Simulation summary

With HSE, we obtain for a rubidium-for-potassium substitution in orthorhombic KHgC2N2I [#63] (site fraction 1/6) a computed widest gap near the Fermi level of 3.631 eV and a computed gap between filled and empty levels of 3.631 eV.

Calculations on MgCdZnSe3 [Cm] with HSE yield a computed widest gap near the Fermi level of 2.342 eV and a computed gap between filled and empty levels of 2.342 eV.

Experimentally, undoped Sr2SnO4 (Cmce) has an optical gap of 4.6 eV (roughly, at an unstated temperature, by optical absorption). Calculations on Se on the Sn site (Se_Sn) in tetragonal strontium orthostannate [P42/ncm] (1 in 4) with HSE yield a computed widest gap near the Fermi level of 2.573 eV and a computed gap between filled and empty levels of 2.573 eV.

Calculations on a neutral vacant Se site (Va_Se) in rhombohedral Mg2SeTe [R3m] (52-atom cell) with HISS+SOC yield a computed widest gap near the Fermi level of 2.284 eV and a computed gap between filled and empty levels of 2.284 eV.

Calculations on Pb substituting for Sn in Ag2ZnSnS4 [I-42m] (1 in 4) with HSE yield a computed widest gap near the Fermi level of 0.955 eV and a computed gap between filled and empty levels of 0.955 eV.

In experiments on LaZrNO2 (Pnma), the band gap is 2.8 eV. With r2SCAN+D3(BJ), we obtain for LaZrNO2 [Pnma] a computed widest gap near the Fermi level of 2.050 eV and a computed gap between filled and empty levels of 2.050 eV.

In the lab, undoped MgGeO3 (Pbca) shows an optical gap of 5.68 eV (polycrystal, 295 K, diffuse reflectance). Calculations on S on the O site (S_O) (site 2 of 3) in clinoenstatite-type magnesium metagermanate (1 in 24) with HSE yield a computed widest gap near the Fermi level of 3.687 eV and a computed gap between filled and empty levels of 3.687 eV.

With RS-DDH, we obtain for a neutral vacant Sc site (Va_Sc) (6-fold site) in monoclinic Sc3Al3N2O6 [C2/m] (28-atom cell) (remark: doubtful) a computed widest gap near the Fermi level of 1.589 eV.

With HSE, we obtain for a neutral Li interstitial in Ba3Hf2MnO9 [P-3m1] (30-atom cell) a computed widest gap near the Fermi level of 2.563 eV, a computed gap between filled and empty levels of 2.563 eV, a net spin moment of the cell of 7 μB and a largest spin moment on one atom of 3.462 μB.

Calculations on a neutral Br-on-Y antisite in a sheet of YBr3 (32-atom cell) with HSE yield a computed widest gap near the Fermi level of 3.140 eV, a computed gap between filled and empty levels of 0.713 eV, a net spin moment of the cell of 2 μB and a largest spin moment on one atom of 0.645 μB.

Experiment gives Cu2ZnSnSe4 (I-4) a band gap of 0.98 eV (powder, diffuse reflectance). With HISS, we obtain for kesterite Cu2ZnSnSe4 [I-4] (remark: doubtful) a computed widest gap near the Fermi level of 1.413 eV.

Calculations on S substituting for Te (site 4 of 6) in CdHgTe2 [P3m1] (1 in 24) with r2SCAN0 yield a computed widest gap near the Fermi level of 1.322 eV and a computed gap between filled and empty levels of 1.322 eV.

With r2SCAN+rVV10, we obtain for rhombohedral Ge2SeTe [R3m] a computed widest gap near the Fermi level of 0.589 eV and a computed gap between filled and empty levels of 0.589 eV.

Measurements on KLaS2 (R-3m) find a band gap of 3.82 eV (doped, band edge in photoluminescence excitation). With GW (G₀W₀@HSE06), we obtain for Ti on the La site (Ti_La) in rhombohedral potassium lanthanum sulfide [R-3m] (1 in 7) a computed widest gap near the Fermi level of 2.629 eV and a computed gap between filled and empty levels of 2.629 eV.

With HSE12s, we obtain for a neutral Y antisite on the Os site (Y_Os) in tetragonal Ra2YOsO6 [I4/mmm] (40-atom cell) (remark: not the ground state; doubtful: the run may have ended in a false, metastable or unconverged electronic or spin state) a computed widest gap near the Fermi level of 0.623 eV, a net spin moment of the cell of 1 μB and a largest spin moment on one atom of 0.264 μB.

As measured, Sn3O4 (P21/c) has a band gap of 2.46 eV (powder, nanostructure, UV-vis diffuse reflectance). With rVV10, we obtain for Ag on the Sn site (Ag_Sn) (3-fold site) in monoclinic tritin tetroxide [P21/c] (1 in 12) a computed widest gap near the Fermi level of 0.923 eV and a computed gap between filled and empty levels of 0.000 eV.

Experiment gives undoped Ca2MgSi2O7 (P-421m) an optical gap of 7.0 eV (roughly, between 10 K and room temperature, from the excitation spectra of Eu²⁺). Calculations on Cu on the Mg site (Cu_Mg) in tetragonal dicalcium magnesium disilicate [P-421m] (1 in 4) with DD-PBE0 yield a computed widest gap near the Fermi level of 7.276 eV, a computed gap between filled and empty levels of 7.276 eV, a net spin moment of the cell of 1 μB and a largest spin moment on one atom of 0.830 μB.

With HSE, we obtain for a neutral Ac-on-Cs antisite in CsAcS2 [R3m] (28-atom cell) (remark: doubtful: the moment doesn't fit the electron count, so bands are partly filled on this k-mesh) a computed widest gap near the Fermi level of 3.009 eV, a computed gap between filled and empty levels of 0.000 eV, a net spin moment of the cell of 1.25 μB and a largest spin moment on one atom of 0.270 μB.

Calculations on a neutral vacant N site (Va_N) in tetragonal Ga2NP [P-4m2] (32-atom cell) with HLE16 yield a computed widest gap near the Fermi level of 0.892 eV and a computed gap between filled and empty levels of 0.000 eV.

With HISS, we obtain for Ba2MgTeO6 [Fm-3m] a computed widest gap near the Fermi level of 5.443 eV and a computed gap between filled and empty levels of 5.443 eV.

With HSE, we obtain for P on the S site (P_S) in tetragonal CdHg2ZnS4 [I-42m] (1 in 16) a computed widest gap near the Fermi level of 1.043 eV and a computed gap between filled and empty levels of 0.000 eV.

Calculations on Sc3In2Al3N8 [R3m] with GGA-PBEsol yield a computed widest gap near the Fermi level of 0.798 eV and a computed gap between filled and empty levels of 0.798 eV.

With LDA, we obtain for Na on the Pb site (Na_Pb) (next to 1 S and 5 Te) in triclinic Pb6STe5 [P-1] (1 in 12) a computed widest gap near the Fermi level of 0.770 eV and a computed gap between filled and empty levels of 0.000 eV.

Calculations on orthorhombic KTl4Br5 [Immm] with LAK yield a computed widest gap near the Fermi level of 2.925 eV and a computed gap between filled and empty levels of 2.925 eV.